Calculated properties

spodiosite-type CrCa2O4Cl | r²SCAN+U | atomic volume 15.2 Å^3/atom; vs measured: volume = 15.31 Å³/atom (diffraction)
CaFeB4 [Pbam] | DFT (r2SCAN) | atomic volume 9.4 Å^3/atom
MoV2BaO8 [C2/m] | r²SCAN+U | atomic volume 16.1 Å^3/atom
InNi2Ho2 [Cmmm] | DFT (r2SCAN) | atomic volume 19.8 Å^3/atom
AlZrHf2 [P4/mmm] | DFT (r2SCAN) | atomic volume 20.4 Å^3/atom
TlCuTcF6 [P312] | DFT (r2SCAN) | atomic volume 17.7 Å^3/atom
RhPt3Sn4 [P2/m] | DFT (r2SCAN) | atomic volume 20.0 Å^3/atom
PaTmCa2O6 [R3] | DFT (r2SCAN) | atomic volume 14.6 Å^3/atom
InTi2 [Cmcm] | DFT (r2SCAN) | atomic volume 18.7 Å^3/atom
NpCuBiO6 [P-31c] | DFT (r2SCAN) | atomic volume 13.5 Å^3/atom
La6PtTe2 [P-62m] | r²SCAN+rVV10 | atomic volume 30.8 Å^3/atom
TmErH2I4 [P-6m2] | r²SCAN+rVV10 | atomic volume 25.7 Å^3/atom
OsGdSr2O6 [P21/c] | DFT (r2SCAN) | atomic volume 14.1 Å^3/atom
YAu5 [P-62m] | DFT (r2SCAN) | atomic volume 19.1 Å^3/atom
GaNiTlO4 [Imma] | r²SCAN+U | atomic volume 11.8 Å^3/atom
Pu3NaCs4O12 [Im-3m] | DFT (r2SCAN) | atomic volume 17.2 Å^3/atom
ZnCuTiMg [F-43m] | DFT (r2SCAN) | atomic volume 15.1 Å^3/atom
InMg3Sc4 [R-3m] | DFT (r2SCAN) | atomic volume 22.8 Å^3/atom
VSrTl2Cl6 [R-3] | r²SCAN+U+rVV10 | atomic volume 27.9 Å^3/atom
PaCsI6 [R-3m] | r²SCAN+rVV10 | atomic volume 47.4 Å^3/atom
Sr3Zn [Pnma] | DFT (r2SCAN) | atomic volume 43.5 Å^3/atom
Ba5Sb3F [I4/mcm] | r²SCAN+rVV10 | atomic volume 37.8 Å^3/atom
IrRhTi4 [P4/mmm] | DFT (r2SCAN) | atomic volume 15.2 Å^3/atom
Nb2AcTlO7 [P4/mmm] | DFT (r2SCAN) | atomic volume 15.5 Å^3/atom
Ba2Mg6ZnAl [R-3m] | DFT (r2SCAN) | atomic volume 29.3 Å^3/atom
Tl2RhNp3O12 [P1] | r²SCAN+U | atomic volume 17.8 Å^3/atom
Ga3NiY [Pnma] | DFT (r2SCAN) | atomic volume 17.1 Å^3/atom
Pa2BaSe5 [I4/mcm] | r²SCAN+rVV10 | atomic volume 26.8 Å^3/atom
CuCo2 [P-3m1] | DFT (r2SCAN) | atomic volume 11.0 Å^3/atom
TaLaSr2O6 [P21/c] | DFT (r2SCAN) | atomic volume 15.1 Å^3/atom
Hf2CuNaSe5 [Cmcm] | DFT (r2SCAN) | atomic volume 23.7 Å^3/atom; vs measured: volume = 23.10 Å³/atom (diffraction)
CuTl2S6 [C2/c] | r²SCAN+rVV10 | atomic volume 29.4 Å^3/atom